Simulation summary

Within r²SCAN+D3(BJ)-ATM, SrCaBi2O6 [R3] is found to have a directionally averaged hole effective mass (harmonic mean) of 2.451 m0, a highest phonon frequency at q = 0 for the cell used in the calculation of 619.7 cm^-1 and a CaBiO3–SrBiO3 mixing energy (R3 endmembers as reference) of -21.95 meV/atom. BaRuF6 [R-3m] was studied in DFT-PBEsol, where its volume per atom equals 14.4 Å³/atom. Ca2MgSe3 [Immm] was studied in DFT-PBEsol, where its directionally averaged hole effective mass (harmonic mean) equals 0.375 m0, its VRH shear modulus G equals 35.21 GPa, its E_Hill equals 87.15 GPa, its ν (Hill average) equals 0.238 and its polycrystalline longitudinal sound velocity equals 5.059 km/s. KRbTl2O2 [Cm] was studied in r²SCAN+D3(BJ), where its volume per atom equals 24.0 Å³/atom. CsClF2 [R-3m] was studied in DFT-PBEsol, where its ε(0) equals 6.5. ordered ZnS0.25Te0.75 [Pmm2] was studied in DFT-r2SCAN, where its mean high-frequency relative permittivity equals 7.372 and its static refractive index n(0) averaged over directions equals 2.715. Within DFT-r2SCAN, MgTe (magnesium telluride) [F-43m] (uniaxial strain ε = +2% along [001]) (remark: without LO-TO splitting) is found to have an ω_max(Γ) of 239 cm^-1. As measured, unstrained MgTe (phase not stated) has a zone-centre TO phonon of 235 cm⁻¹ (300 K, Raman spectroscopy). Mg2Al3InSe8 [R-3m] was studied in DFT-HSE06, where its effective mass of electrons equals 0.30 m0. Within HSEsol, Fe2AsPTe2 [P-1] is found to have a VRH shear modulus G of 117.7 GPa, an E_Hill of 275.2 GPa, a highest phonon frequency at q = 0 for the cell used in the calculation of 435.8 cm^-1, a FePTe–FeAsTe mixing energy (P21/c endmembers as reference) of 8.124 meV/atom, a ν (Hill average) of 0.169 and a polycrystalline longitudinal sound velocity of 6.095 km/s. Mg2Nb2S7 [C2/m] was studied in DFT-HSE06 (remark: without LO-TO splitting), where its ω_max(Γ) equals 453 cm^-1. Ba3Lu4O9 [R3] ((10-10) in-plane biaxial strain of +1.2%) was studied in DFT-r2SCAN, where its volume per atom equals 16.4 Å³/atom. In experiments on unstrained Ba3Lu4O9 (R3), the volume is 16.24 Å³/atom (diffraction). Within DFT-r2SCAN, Ta3Nb4 [I4/mmm] (remark: without LO-TO splitting) is found to have an ω_max(Γ) of 202 cm^-1. Within HSE03+SOC, AgGeBi [P3m1] is found to have a minimum optical phonon frequency ω_min at the Γ point (imaginary modes negative) of 44.90 cm^-1. Within optB88-vdW, AuIn [P4/nmm] is found to have an electronic density of states near the Fermi level (within about 0.4 eV) of 0.360 states/eV per atom. Within DFT-HSE06, MgInCu [P4/nmm] (remark: doubtful: it includes the strain energy of another functional's geometry) is found to have a ΔHf of -0.05 eV atom⁻¹. Within DFT-PBEsol, ScAuSi [F-43m] is found to have a calculated Eg of 0.39 eV.